How well do first-principles methods describe C5H8N6O (P-1)?

Volume
- calculated, r2SCAN+rVV10: 8.52 Å³/atom
- experiment: 8.87 Å³/atom (298 K, diffraction)